DFT results

crystal	space group	method	result	measured
C7H6ClFN2S	P-1, #2	r²SCAN+rVV10	V/N 11.3 Å^3/atom	volume 11.74 Å³/atom (100 K, diffraction)
Zr5Ge3N	P6_3/mcm, #193	DFT-r2SCAN	average imaginary part of the interband relative permittivity (800–2500 nm) 25	-
K2UPuO6	Fm-3m	DFT-r2SCAN	magnitude of ms(Pu) with SOC 3.33 Bohr magnetons; total spin mag. moment incl. SO coupling 3.82 μB per formula unit	-
La6Ge2Te3S	C2/m, #12	r²SCAN+rVV10	unscreened Drude ħω_p 3.11 eV; smallest eigenvalue of the unscreened plasma frequency tensor 2.74 eV; lowest plasmon energy 13.47 eV; solar absorptance of an opaque sample 66 %; visible light transmittance of a 10 nm film 51 %; hyperbolic bandwidth 0.00 eV	-
RbAs2S4	P-1, #2	r²SCAN+rVV10	hole effective mass mh* at 5° from [010] 0.78 m₀; hole effective mass at 9° from [10−1] 1.2 m₀; hole effective mass at 26 degrees from the direction perpendicular to the bc plane 4.4 m₀	-
SrAg2O2	I4_1/amd, #141	DFT-r2SCAN	shear modulus G 21.3 GPa; tensile modulus 58.3 GPa; Poisson ratio 0.37; mass density 6.68 g/cm³; incompressibility K 65.4 GPa; universal elastic anisotropy (AU) 1.6	-
C38H32F2N2Si2	P-1, #2	r²SCAN + spin-orbit coupling	spin splitting ΔEVB 0.00 meV; linear-in-k valence-band spin-splitting parameter 0.00 eV Å; spin-splitting energy ΔE (CB) 0.00 meV; SOC-induced spin-splitting parameter α (conduction band) 0.00 eV Å	-
NiAgSb4	P2_1/c, #14	DFT-r2SCAN	3d orbital population per Ni atom (occupied states) 8.9; Ni 3d-band center vs. EF (occupied states) -2.41 eV; 4d orbital population per Ag atom (occupied states) 9.7; Ag 4d-band center vs. EF (occupied states) -5.53 eV; 5s orbital population per Sb atom (occupied states) 1.8; Sb 5s-band center vs. EF (occupied states) -9.31 eV	-
BaZr2F11	Ibam, #72	DFT-r2SCAN	heat of formation -3.73 eV atom⁻¹	-
Ba3PdIn2	C2/c, #15	DFT-r2SCAN	Drude plasma frequency 1.85 eV; vF,rms 2.83 ×10⁵ m/s; resistivity–mean free path product (ρλ) 45.5 ×10⁻¹⁶ Ω m²; smallest principal plasma frequency 1.19 eV; maximum Drude plasma frequency 2.69 eV; ρ × λ (best axis) 24.3 ×10⁻¹⁶ Ω m²	-
C13H13F2IN2	P-1, #2	DFT-HSE06	calculated minimum direct band gap 4.21 eV; calculated band gap with SOC 4.20 eV; calculated minimum direct band gap with spin-orbit coupling 4.21 eV	-
Hf4AuSb	C2/m, #12	DFT-r2SCAN	mean Bader charge on hafnium atoms 0.74 e; mean Bader charge on gold atoms -1.67 e; mean Bader charge on antimony atoms -1.30 e	-